TASK run on intermetallic NaNi2In2 (C2/m, monoclinic) finished: calculated band gap = 0.00 eV
HSE06 run on intermetallic Sr2Au2Bi (Cmmm, orthorhombic) finished: calculated band gap = 0.00 eV
HSEsol run on HfV2N3 (P21/m), on the lattice of HfTi2N3 finished: calculated band gap = 0.00 eV
HSE06 run on matlockite-type BaFI (P4/nmm, tetragonal) finished: calculated band gap = 4.91 eV
HSE12+SOC run on intermetallic UIrGa5 (P4/mmm, tetragonal) finished: calculated band gap = 0.00 eV
LDA run on Al2SnSi3O11 (P1) finished: calculated band gap = 2.27 eV
B3LYP run on GaIn2AlP3Sb (Pm, monoclinic), ε_biax = +0.8% in the (001) plane finished: calculated band gap = 1.49 eV
HSE06 run on NiGeSe2 (P4/nmm) finished: calculated band gap = 0.00 eV
GGA-PBEsol run on NbO2 (I41/a) finished: calculated band gap = 0.15 eV; vs experiment: NbO2 (distorted rutile (low-temperature tetragonal), I41/a): band gap = 0.57 eV (film, 20 nm, FTIR reflectance and transmittance)
TASK run on ZrAl4GeS10 (Amm2, orthorhombic), ε_biax = +1% in the (100) plane finished: calculated band gap = 1.23 eV
r2SCAN+D4 run on krypton (Fm-3m, cubic), under 3 GPa finished: calculated band gap = 8.37 eV; vs experiment: Kr (solid) at ambient pressure: band gap = 11.6 eV (direct)
HSE06 run on Li2HgGeS2Se2 (Fmm2), on the lattice of Li2HgSiS2Se2 finished: calculated band gap = 2.23 eV
r2SCAN+SOC run on Ru2AgCu3 (Amm2), +3% uniaxial strain along [001] finished: calculated band gap = 0.00 eV
HSE06 run on hafnium gallium fluoride HfGa2F8 (C2/m, monoclinic) finished: calculated band gap = 5.50 eV
HSE06+D3(BJ) run on tantalum tin platinum selenide TaSn2Pt2Se10 (P-3m1, trigonal) finished: calculated band gap = 0.00 eV
HSE06 run on LaMnPtGe2 (I-4m2), -3% biaxial strain in the (001) plane finished: calculated band gap = 0.00 eV
evGW@r2SCAN run on C8H6F3NO (P-1, triclinic) finished: calculated band gap = 6.94 eV
HSE06+D3(BJ) run on titanium molybdenum tantalum sulfide TiMo2TaS8 (P-6m2, hexagonal), -0.8% [1-100] uniaxial strain finished: calculated band gap = 0.00 eV
HSE06 run on manganese dihydride (Pbcn, orthorhombic), cell parameters taken from MgH2 finished: calculated band gap = 0.00 eV
PBEsol+DMFT run on intermetallic TiMo4Ru (C2/m, monoclinic) finished: calculated band gap = 0.00 eV
PBE0 run on Sb2S7 (P-1, triclinic), ε_biax = -2% in the (001) plane finished: calculated band gap = 2.63 eV
r²SCAN run on fluorite calcium fluoride, +1% [111] uniaxial strain finished: calculated band gap = 8.01 eV; vs experiment: unstrained CaF2 (Fm-3m): band gap = 12.0 eV
TPSS run on Ta3ReS8 (P-6m2) finished: calculated band gap = 0.00 eV
BLYP run on vanadium chromium selenide V4CrSe4 (I4/m, tetragonal) finished: calculated band gap = 0.27 eV
LDA run on Hg4MgSeTe4 (Imm2, orthorhombic), cell parameters taken from CdHg4SeTe4 (remark: doubtful: so small a gap may close between the k-points) finished: calculated band gap = 0.08 eV
vdW-DF-cx run on MgCoNi3O8 (R-3m), +3% biaxial strain in the (11-20) plane finished: calculated band gap = 0.00 eV
WC run on intermetallic Fe6Co2PdNi (P4mm, tetragonal) finished: calculated band gap = 0.00 eV
GGA-PBEsol run on calcium nickel nitride Ca2NiN2 (C2/m, monoclinic), +0.5% [010] uniaxial strain finished: calculated band gap = 0.00 eV
HSE06 run on orthorhombic-I zirconia finished: calculated band gap = 5.40 eV; vs experiment: ZrO2 (phase not stated): band gap = 5.8 eV (gate oxide)
optB88-vdW run on C8H32B6CrO2 (P21/c, monoclinic) (remark: not the ground state; doubtful: the run may have ended in a false, metastable or unconverged electronic or spin state) finished: calculated band gap = 1.00 eV
HSE06 run on lead titanate (P21/m, monoclinic) finished: calculated band gap = 4.08 eV
HSE06 run on intermetallic Fe2IrRh3Pt3 (Cm, monoclinic), (010) plane strained biaxially by +1.5%, remaining dimensions unchanged (remark: not the ground state) finished: calculated band gap = 0.00 eV